Computed values

- HgInPTe [R3m], +1.5% biaxial strain in the (10-10) plane: DFT-LDA volume 29.4 Å³ per atom
- sphalerite zinc telluride: AFQMC volume 28.2 Å³ per atom [measured: volume 28.22 Å³/atom (diffraction)]
- ZnAlAsS [R3m], -3.6% biaxial strain in the (0001) plane: r2SCAN meta-GGA strain normal to the (0001) plane 1.984 %
- molybdenum tungsten oxide MoWO4 [#113]: r2SCAN meta-GGA (remark: doubtful) resistivity at 300 K 82.5 μΩ cm
- Ag2CdGeS2Se2 [#42]: PET-OMat-S (machine-learned potential) shear modulus (Hill average) 15.29 GPa, Young's modulus (Hill average) 41.58 GPa, Poisson's ratio (Hill average) 0.360, longitudinal speed of sound in a polycrystal 3.702 km/s, transverse speed of sound in a polycrystal 1.733 km/s, elastic Debye temperature 197.6 K
- MgZn2Ge3As6 [#5]: r2SCAN meta-GGA calculated band gap 0.00 eV
- lithium potassium mercury telluride LiKHgTe [#216]: MS-B86bl energy of formation -0.63 eV per atom
- V2CuGa [P4/mmm]: PET-OMat-S (machine-learned potential) volume 13.3 Å³ per atom
- magnesium hafnium carbide MgHf2C [#194]: DFT-LDA (remark: doubtful: it includes the strain energy of another functional's geometry) energy of formation -0.51 eV per atom
- Ti6Ge2Si [P-62m]: optPBE-vdW density of states within about 0.2 eV of the Fermi level 0.614 states/eV per atom
- titanium dioxide [#33], under uniaxial strain of -1% in the [010] direction: HSE06 hybrid DFT calculated smallest direct gap 4.956 eV [measured: unstrained TiO2 (anatase, I41/amd): smallest direct gap 3.5 eV]
- B6N5P [#25]: SevenNet-0 (machine-learned potential) lowest optical phonon at the zone centre (negative if imaginary) 192.2 cm⁻¹